TiRuAl5 [P4/mmm, no. 123], -2% biaxial strain in the (001) plane / DFT-PBEsol / average volume per atom 15.5 A^3/atom
Pb6CdSnSe8 [P2/m, no. 10], -1.5% uniaxial strain along [100] / PET-OMAD-S (machine-learned potential) / average volume per atom 27.2 A^3/atom
RuAuNi4Si6 [Pmm2, no. 25] / DFT-PBEsol (remark: without LO-TO splitting) / highest Γ-point phonon frequency 430 1/cm
C7H4BrNO [P21, no. 4] / HSE06+D3 / a 3.903 Å / lattice parameter b 9.561 Å / c lattice constant 9.108 Å / mass density 1.959 g/cm³ / average nearest-neighbor distance ⟨dNN⟩ 1.231 Å / lattice angle β of the conventional cell 98.99 deg [experiment: a = 3.826, b = 9.615, c = 8.996 Å (single crystal, 100 K, single-crystal diffraction, on the paper's own axes)]
Si5Ge3Sn2 [Cm, no. 8] / SevenNet-0 (machine-learned potential) / min. optical phonon freq. at Γ (imag. as negative) 48.13 1/cm
MgHgSe2 [R3m, no. 160] / DFT (r2SCAN) / enthalpy of formation -0.84 eV atom⁻¹
NaSnF2Br [P21/m] / r²SCANh / calculated Eg 4.28 eV
RbSnTe2 [I4/mcm, no. 140] / vdW-DF-cx / average volume per atom 36.0 A^3/atom
Zr3Hf2TiGe2P [Ama2, no. 40] / DFT (r2SCAN) / calculated Eg 0.00 eV
CsIO3 [R3m, no. 160] / BLYP / calculated direct band gap 2.631 eV [experiment: band gap = 4.2 eV (powder)]
Ga2S2Te [I41md], +1% uniaxial strain along [100] / SevenNet-l3i5 (machine-learned potential) / E_strain 0.335 meV atom⁻¹ / axial stress under uniaxial loading (tensile positive) 0.394 GPa
Pr2PdZnO6 [R-3, no. 148] / PBEsol+SOC / highest spin moment of any atom 1.707 Bohr magnetons / maximum magnitude of the site-projected orbital moment 1.244 Bohr magnetons
Ba3Al2In4 [C2/m, no. 12] / DFT (r2SCAN) / average volume per atom 32.5 A^3/atom
NaCuS [P63/mmc, no. 194] / PET-MAD-S 1.6 (machine-learned potential) / average volume per atom 17.6 A^3/atom
Cu4In3Bi [C2/m, no. 12] / PET-MAD-S 1.6 (machine-learned potential) / average volume per atom 19.2 A^3/atom
Mn3Co3Ni [I4mm, no. 107] / MACE-MPA-0 (machine-learned potential) (remark: not the ground state) / enthalpy of formation 0.03 eV atom⁻¹
MnCO3 [P2/c], spins parallel / SCAN0 / magnetic moment 1.00 μB/atom
TiAg [Imma, no. 74] / EAM (force field) / ΔE vs. R-3m order 14.44 meV atom⁻¹
Sr4ZnCdPb4O2S12 [P-4, no. 81] / MACE-MPA-0 (machine-learned potential) / polycrystalline shear modulus in the Voigt-Reuss-Hill approximation 14.95 GPa / modulus of elasticity (Hill average) 39.23 GPa / stiffness matrix element C11 51.90 GPa / stiffness matrix element C12 26.41 GPa / stiffness matrix element C13 22.97 GPa / stiffness matrix element C33 66.04 GPa
Sc4In3S [Cmmm, no. 65] / hybrid DFT (HSE06) (remark: doubtful: it includes the strain energy of another functional's geometry) / enthalpy of formation -0.71 eV atom⁻¹
CaMnAs [P4/nmm, no. 129], at 4.5 GPa / DFT (LDA) / magnetic moment 0.66 μB/atom
Hf2RhCu3Al2 [P3m1, no. 156] / PET-OMat-S (machine-learned potential) / average volume per atom 15.6 A^3/atom
WIr2Ga [P4/mmm, no. 123] / DFT-PBEsol / bulk modulus 290 GPa
MnGeN2 [P63/mmc] / DFT-PBEsol / average volume per atom 10.4 A^3/atom